{"compound": "cubic cadmium(II) sulfide", "space_group": "F-43m", "measured": "a = 5.832 Å (cubic, 300 K)", "method": "r2SCAN", "a-axis length [Å]": 5.875}
{"compound": "rock-salt europium(II) selenide", "method": "r2SCAN0", "theoretical E_g (direct) [eV]": 2.66}
{"compound": "Cr23C6", "space_group": "Fm-3m", "method": "PBE0", "spin moment of chromium [μB]": 3.61}
{"compound": "Nb5Ga3", "space_group": "I4/mcm", "measured": "formation enthalpy -212 kJ/mol (powder, high-temperature direct synthesis calorimetry)", "method": "PET-MAD (a learned potential that was trained on r2SCAN), at its own relaxed structure and not DFT's", "formation energy [eV atom⁻¹]": -0.4}
{"compound": "C15 GdFe2", "space_group": "Fd-3m", "measured": "net moment 1.31 μB/atom (at 5 K, by SQUID magnetometry, on a polycrystal)", "method": "rev-vdW-DF2", "magnetization M [Bohr magnetons per atom]": 1.3}
{"compound": "cubic sodium chlorate", "measured": "volume 14.18 Å³/atom (diffraction)", "method": "PBE", "cell volume per atom [Å³/atom]": 15}
{"compound": "Li2ZrF6", "space_group": "P-31m", "measured": "a = 4.973, c = 4.658 Å (hexagonal)", "method": "r2SCAN+rVV10", "a-axis length [Å]": 4.921, "c-axis length [Å]": 4.624}
{"compound": "alpha-Bi2O2(SeO3)", "measured": "formation enthalpy -902.5 kJ/mol (polycrystal, 298.15 K, solution calorimetry)", "method": "B3LYP", "formation energy [eV atom⁻¹]": -1.1}
{"compound": "LuCo3", "space_group": "R-3m", "measured": "a = 4.955, c = 24.101 Å (PuNi3 type, X-ray diffraction)", "method": "HSE06", "a-axis length [Å]": 5.136, "c-axis length [Å]": 23.691}
{"compound": "C15 YFe2", "method": "PET-OMATPES (a learned potential that was trained on r2SCAN), at its own relaxed structure and not DFT's", "formation energy [eV atom⁻¹]": 0.0}
{"compound": "cubic calcium titanium oxide", "space_group": "Pm-3m", "measured": "CaTiO3 (Pnma): band gap 3.4 eV (n-type)", "method": "revPBE+D3", "theoretical bandgap [eV]": 2.0}
{"compound": "bixbyite indium sesquioxide", "measured": "In2O3 (phase not stated): Young's modulus 160.03 GPa (film, 298 K, crystallised by plasma bombardment at -800 V bias, on glass, 30 nm indentation depth, nanoindentation)", "method": "BLYP", "orientation-averaged shear modulus G [GPa]": 55.4, "E (polycrystalline average) [GPa]": 146, "orientation-averaged Poisson's ratio": 0.315, "single-crystal elastic constant C11 [GPa]": 210, "single-crystal elastic constant C12 [GPa]": 92.0, "single-crystal elastic constant C13 [GPa]": 92.0}
{"compound": "B2 YIr", "space_group": "Pm-3m", "measured": "volume 19.65 Å³/atom (diffraction)", "method": "PBE", "cell volume per atom [Å³/atom]": 20}
{"compound": "NH4Cl", "space_group": "P-43m", "measured": "NH4Cl (II, Pm-3m): formation enthalpy -75.18 kcal/mol (298 K)", "method": "revPBE+D3", "formation energy [eV atom⁻¹]": -0.6}
{"compound": "CsGeB3O7", "space_group": "Pna21", "measured": "a = 9.542, b = 9.823, c = 7.009 Å (293 K, diffraction, on the paper's own axes)", "method": "revPBE", "a-axis length [Å]": 9.817, "lattice constant b [Å]": 10.711, "c-axis length [Å]": 7.141}
{"compound": "alpha-iron sesquioxide", "measured": "C33 299.2 GPa (single crystal, 298 K, ultrasonic), C44 85 GPa (hematite, single crystal), C66 93.5 GPa (hematite, single crystal)", "method": "vdW-DF-cx", "single-crystal elastic constant C33 [GPa]": 272, "single-crystal elastic constant C44 [GPa]": 72.5, "single-crystal elastic constant C66 [GPa]": 78.7}
{"compound": "rutile (titania)", "measured": "refractive index 2.9 (rutile, larger of the two principal indices), size of the birefringence 0.287 (rutile, visible)", "method": "HSE06", "remark": "of the electrons alone, at long wavelengths", "refraction index": 2.45, "linear birefringence": 0.215}
{"compound": "chalcopyrite magnesium silicon phosphide", "method": "RPBE", "formation energy [eV atom⁻¹]": -0.4}
{"compound": "half-Heusler ZrCoSb", "measured": "bulk modulus 135 GPa", "method": "MS2", "bulk modulus [GPa]": 147}
{"compound": "body-centered cubic sodium", "measured": "volume 37.71 Å³/atom (5 K, diffraction)", "method": "PBEsol, at 300 K with vibrations, on the crystal relaxed again in that", "cell volume per atom [Å³/atom]": 38}
{"compound": "magnesite (magnesium carbonate)", "space_group": "R-3c", "measured": "bulk modulus 103 GPa (magnesite)", "method": "PBE0", "bulk modulus [GPa]": 113}
{"compound": "monoclinic CDP", "space_group": "P21/m", "method": "r2SCAN+rVV10, Reuss's bound, as under hydrostatic pressure", "bulk modulus [GPa]": 25}
{"compound": "cubic perovskite lithium barium fluoride", "measured": "static permittivity 11.71 (cubic)", "method": "r2SCAN+D3", "low-frequency dielectric constant": 12}
{"compound": "NaAl11O17", "space_group": "P63/mmc", "measured": "volume 10.53 Å³/atom (diffraction)", "method": "PBE+D3", "cell volume per atom [Å³/atom]": 11}
{"compound": "KSbSe2", "space_group": "P-1", "method": "HSE06", "theoretical bandgap [eV]": 1.9}
{"compound": "sylvanite (AgAuTe4)", "method": "HSE06", "orientation-averaged shear modulus G [GPa]": 17.6, "E (polycrystalline average) [GPa]": 43.8, "orientation-averaged Poisson's ratio": 0.245, "single-crystal elastic constant C11 [GPa]": 58.0, "single-crystal elastic constant C12 [GPa]": 20.8, "single-crystal elastic constant C13 [GPa]": 19.6}
{"compound": "Sc5Ga3", "space_group": "P63/mcm", "measured": "a = 8.067, c = 6.036 Å (Si3Mn5 type)", "method": "r2SCAN0", "a-axis length [Å]": 8.073, "c-axis length [Å]": 5.995}
{"compound": "2H-tungsten diselenide", "system": "cell and ions relaxed in r2SCAN+rVV10", "measured": "band gap 1.3 eV (2H, time-resolved ARPES)", "method": "r2SCANh", "theoretical bandgap [eV]": 1.6}
{"compound": "rock-salt cobalt monoxide", "space_group": "Fm-3m", "measured": "highest zone-centre phonon 335.7 cm⁻¹ (rocksalt, paramagnetic, single crystal, 295 K, infrared reflectivity)", "method": "optB88-vdW", "remark": "without LO-TO splitting", "top zone-centre optical mode [cm^-1]": 372}
{"compound": "β-pyrochlore CsOs2O6", "measured": "a = 10.149 Å (β-pyrochlore)", "method": "optB88-vdW", "a-axis length [Å]": 10.217}
{"compound": "Ba2V2Te2O11", "space_group": "P21/m", "measured": "volume 16.18 Å³/atom (293 K, diffraction)", "method": "PBE", "cell volume per atom [Å³/atom]": 17}
{"compound": "nickel tantalate (NiTa2O6)", "space_group": "P42/mnm", "measured": "volume 11.33 Å³/atom (diffraction)", "method": "r2SCAN0", "cell volume per atom [Å³/atom]": 11}